{"compound": "AgCuGa", "space_group": "P3m1", "method": "PET-OMat-S (machine-learned potential)", "ΔEf [eV per atom]": 0.03}
{"compound": "Ti2NbCN2", "space_group": "I4/mmm", "method": "vdW-DF-C09", "remark": "doubtful: it includes the strain energy of another functional's geometry", "ΔEf [eV per atom]": -1.68}
{"compound": "L12 Pt3Sn", "space_group": "Pm-3m", "experimental value": "formation enthalpy -200.8 kJ/mol (298 K, direct calorimetry)", "method": "LDA", "ΔEf [eV per atom]": -0.40}
{"compound": "wurtzite ZnTe", "space_group": "P63mc", "experimental value": "ZnTe (zincblende, F-43m): formation enthalpy -120.5 kJ/mol, or -0.6244 eV/atom (298 K)", "method": "PBEsol", "ΔEf [eV per atom]": -0.39}